Calculated properties

LaPdIn [P-62m] / r2SCAN / mean linear thermal expansion (100 K) 12.4 ppm/K / mean linear thermal expansion (200 K) 14.1 ppm/K / mean linear thermal expansion (300 K) 14.4 ppm/K / mean linear thermal expansion (400 K) 14.6 ppm/K / mean linear thermal expansion (500 K) 14.7 ppm/K / mean linear thermal expansion (700 K) 14.8 ppm/K
zinc blende ZnTe / r²SCAN+rVV10 / mean linear thermal expansion (100 K) 5.0 ppm/K / mean linear thermal expansion (200 K) 7.6 ppm/K / mean linear thermal expansion (300 K) 8.2 ppm/K / mean linear thermal expansion (400 K) 8.4 ppm/K / mean linear thermal expansion (500 K) 8.5 ppm/K / mean linear thermal expansion (700 K) 8.6 ppm/K [lab value: linear thermal expansion coefficient 8.25 10⁻⁶/K (zincblende, 293 K)]
SrGd2O4 [Pnma] / r2SCAN / mean linear thermal expansion (100 K) 6.6 ppm/K / mean linear thermal expansion (200 K) 10.1 ppm/K / mean linear thermal expansion (300 K) 11.5 ppm/K / mean linear thermal expansion (400 K) 12.0 ppm/K / mean linear thermal expansion (500 K) 12.3 ppm/K / mean linear thermal expansion (700 K) 12.6 ppm/K
η-Zn2Mg / r2SCAN / mean linear thermal expansion (100 K) 14.6 ppm/K / mean linear thermal expansion (200 K) 19.7 ppm/K / mean linear thermal expansion (300 K) 21.0 ppm/K / mean linear thermal expansion (400 K) 22.0 ppm/K / mean linear thermal expansion (500 K) 22.0 ppm/K / mean linear thermal expansion (700 K) 22.0 ppm/K
RuSbS [P21/c] / r2SCAN / mean linear thermal expansion (1000 K) 7.6 ppm/K / mean linear thermal expansion (1300 K) 7.6 ppm/K
Mg3Nb6O11 [P-3m1] / r2SCAN / mean linear thermal expansion (1000 K) 7.1 ppm/K / mean linear thermal expansion (1300 K) 7.2 ppm/K
alpha-SnO [P4/nmm] / r²SCAN+rVV10 / mean linear thermal expansion (100 K) 11.4 ppm/K / mean linear thermal expansion (200 K) 15.4 ppm/K / mean linear thermal expansion (300 K) 16.8 ppm/K / mean linear thermal expansion (400 K) 17.4 ppm/K / mean linear thermal expansion (500 K) 17.6 ppm/K
trigonal strontium iridium phosphide SrIr2P2 [P3_221] / r2SCAN / mean linear thermal expansion (1000 K) 7.7 ppm/K / mean linear thermal expansion (1300 K) 7.8 ppm/K
tetragonal magnesium manganese germanide MgMnGe [P4/nmm] / r2SCAN / mean linear thermal expansion (1000 K) 17.3 ppm/K
B2 ruthenium monoaluminide [Pm-3m] / r2SCAN / mean linear thermal expansion (100 K) 3.8 ppm/K / mean linear thermal expansion (200 K) 6.8 ppm/K / mean linear thermal expansion (300 K) 7.9 ppm/K / mean linear thermal expansion (400 K) 8.3 ppm/K / mean linear thermal expansion (500 K) 8.6 ppm/K / mean linear thermal expansion (700 K) 8.9 ppm/K
tetragonal zinc aluminum selenide [I-4] / r2SCAN / mean linear thermal expansion (100 K) 4.5 ppm/K / mean linear thermal expansion (200 K) 7.1 ppm/K / mean linear thermal expansion (300 K) 8.0 ppm/K / mean linear thermal expansion (400 K) 8.4 ppm/K / mean linear thermal expansion (500 K) 8.6 ppm/K / mean linear thermal expansion (700 K) 8.7 ppm/K
stannite Cu2ZnGeSe4 [I-42m] / r2SCAN / mean linear thermal expansion (1000 K) 10.9 ppm/K / mean linear thermal expansion (1300 K) 11.0 ppm/K
orthorhombic cobaltous chromate [Cmcm] / r²SCAN+U / mean linear thermal expansion (1000 K) 11.5 ppm/K
orthorhombic La-Ni-Sn compound LaNiSn2 [Cmcm] / r2SCAN / mean linear thermal expansion (1000 K) 12.6 ppm/K
ilmenite-type magnesium metagermanate / r2SCAN / mean linear thermal expansion (100 K) 2.0 ppm/K / mean linear thermal expansion (200 K) 5.4 ppm/K / mean linear thermal expansion (300 K) 7.4 ppm/K / mean linear thermal expansion (400 K) 8.5 ppm/K / mean linear thermal expansion (500 K) 9.1 ppm/K / mean linear thermal expansion (700 K) 9.6 ppm/K [lab value: linear thermal expansion coefficient 7.77 10⁻⁶/K (333 K, X-ray powder diffraction)]
perovskite IrSrO3 / r2SCAN / mean linear thermal expansion (100 K) 2.8 ppm/K / mean linear thermal expansion (200 K) 5.2 ppm/K / mean linear thermal expansion (300 K) 6.6 ppm/K / mean linear thermal expansion (400 K) 7.4 ppm/K / mean linear thermal expansion (500 K) 7.8 ppm/K / mean linear thermal expansion (700 K) 8.1 ppm/K